Computed values

We ran HSE06 hybrid DFT on weberite-type TaLa3O7 and found that its theoretical least direct gap is 5.21 eV, its density is 7.16 g/cm³ and its energy above competing phases is -44 meV/atom. Experiment gives it a band gap of 4.6 eV (orthorhombic weberite). When Nb2TiZnO8 (space group C2/c) is calculated with HSE06 hybrid DFT, the theoretical least direct gap is 4.58 eV and the theoretical band gap with spin-orbit coupling is 4.50 eV. We ran HSE06 hybrid DFT on Al5Lu3O12 (space group Ia-3d) and found that its theoretical least direct gap is 6.66 eV. In experiments on it, the band gap is 7.0 eV (garnet). We ran HSE06 hybrid DFT on spinel In5CuS8 and found that its theoretical least direct gap is 1.17 eV and its theoretical band gap with spin-orbit coupling is 1.08 eV. In the lab, In5CuS8 (alloy, Fd-3m) shows a smallest direct gap of 1.62 eV (300 K, photoresponse edge of a surface barrier) and a band gap of 1.5 eV (optical gap). We ran HSE06 hybrid DFT on MnMgTe2 (space group R3m) and found that its theoretical least direct gap is 3.20 eV. When β-Ga2O3 (spin-restricted) is calculated with r2SCAN meta-GGA, the theoretical least direct gap is 3.05 eV. Measurements on Ga2O3 (β, C2/m) find a smallest direct gap of 4.9 eV (ARPES). When AlZnGeAs3 (space group Cm) is calculated with HSE06 hybrid DFT, the theoretical least direct gap is 0.99 eV and the theoretical band gap with spin-orbit coupling is 0.71 eV. When tetragonal TaYBa2O6 is calculated with HSE06 hybrid DFT, the theoretical least direct gap is 5.08 eV. As measured, TaYBa2O6 (Fm-3m) has a band gap of 4.6 eV (powder, diffuse reflectance).